First-principles data

Experimentally, HgIn2Te4 (tetragonal, chalcopyrite type, I-4) has a density of 6.595 g/cm³ (calculated from lattice parameters). r2SCAN+rVV10 gives HgIn$_2$Te$_4$ (space group P$\bar{4}$2m, #111) a mass density of 6.33 g cm⁻³, an energy above the convex hull of competing phases of -12 meV per atom and an atomization energy per atom of 2.67 eV atom⁻¹.

HSE06 gives ZnPt$_2$O$_5$ (space group Cc, #9) a calculated lowest direct bandgap of 2.27 eV, a mass density of 10.26 g cm⁻³ and an energy above the convex hull of competing phases of 63 meV per atom.

Measurements on (SF3)(BF4) (Pnma) find a volume of 13.77 Å³/atom (diffraction). optB86b-vdW predicts that (SF$_3$)(BF$_4$) (space group Pnma, #62) has an average volume per atom of 12.9 A^3/atom.

Boltzmann equation in PET-MAD, on a structure that the potential relaxed and DFT didn't predicts that ScTa$_3$S$_6$ (space group R32, #155) (temperature: 300) has a mean lattice thermal conductivity κ$_L$ at room temperature (BTE, machine learning potential) of 19.45 W/(m K), a lattice thermal conductivity along the most conductive direction at room temperature from the Boltzmann transport equation with a machine-learned potential of 24.72 W/(m K), a lowest directional lattice thermal conductivity at room temperature from the Boltzmann transport equation with a machine-learning interatomic potential of 8.92 W/(m K), a κ$_L$,max/κ$_L$,min at room temperature (MLIP, BTE) of 2.77, a mean phonon thermal conductivity κ$_{ph}$ at room temperature for isotopically pure material (Boltzmann transport, machine-learned force field) of 19.57 W/(m K) and a phonon ⟨Γ/ω⟩ at room temperature (MLIP, BTE) of 0.53 %.